cubic V3SnN (Pm-3m, No. 221) by HSE06 (remark: doubtful: it includes the strain energy of another functional's geometry) → formation energy -0.56 eV per atom
tetragonal YCo2Si2 (I4/mmm, No. 139) by r²SCAN → density 6.050 g/cm³, mean distance to the nearest neighbour 2.404 Å, lattice constant a 3.852 Å, lattice constant c 9.729 Å, mean distance from the Y site to its 16 nearest neighbours 3.052 Å; vs measured: a = 3.888, c = 9.734 Å (powder, X-ray diffraction)
monoclinic Sc4AsSbPBi (P2/m, No. 10) by r²SCAN+rVV10 (remark: doubtful: it includes the strain energy of another functional's geometry) → formation energy -1.21 eV per atom
cubic Sr2PtPd (Fm-3m, No. 225) by GGA-PBEsol → volume 23.9 Å³ per atom
monoclinic Li4Zn4AsP3 (Cm, No. 8) by HSE06 → density 4.054 g/cm³, mean distance to the nearest neighbour 2.484 Å, lattice constant a 14.93 Å, lattice constant b 4.050 Å, lattice constant c 7.015 Å, β of the conventional cell 118.0 °
rhombohedral BSiSbN4 (R3, No. 146) by MACE-MPA-0 (machine-learned potential) → formation energy -0.41 eV per atom
SrPd2GaP (I4mm) by r²SCAN (remark: without LO-TO splitting) → highest zone-center phonon 258 cm⁻¹
monoclinic GeSi5 (C2/m, No. 12) by GGA-PBEsol → volume 20.4 Å³ per atom
low-pressure Mg3BN3 by HSE06 → computed smallest direct gap 2.510 eV
cubic MnIrCo4 (F-43m, No. 216) by SevenNet-l3i5 (machine-learned potential) → longitudinal speed of sound in a polycrystal 6.274 km/s, transverse speed of sound in a polycrystal 3.209 km/s, elastic Debye temperature 468.4 K
orthorhombic TiSn3O8 (C222, No. 21) by HSE06 (remark: doubtful: it includes the strain energy of another functional's geometry) → energy of mixing from TiO2 and SnO2 in the I41/amd structure 17.81 meV/atom
rhombohedral K2LaTlI6 (R3, No. 146) by r²SCAN → hole mass (harmonic mean over directions) 1.799 m_e
tetragonal Mg2Sc2Cu4B (I4/mmm, No. 139) by r²SCAN → volume 15.3 Å³ per atom
rhombohedral ZnIn2TiO6 (R3, No. 146) by LDA+U → static dielectric constant 19.1
cubic ScCuPtSn (F-43m, No. 216) by PET-MAD-S 1.6 (machine-learned potential) → shear modulus (Hill average) 34.59 GPa, Young's modulus (Hill average) 94.42 GPa, Poisson's ratio (Hill average) 0.365
trigonal ZrTiSnS6 (P3m1, No. 156) by GW (G0W0 from HSE06) → computed smallest direct gap 1.802 eV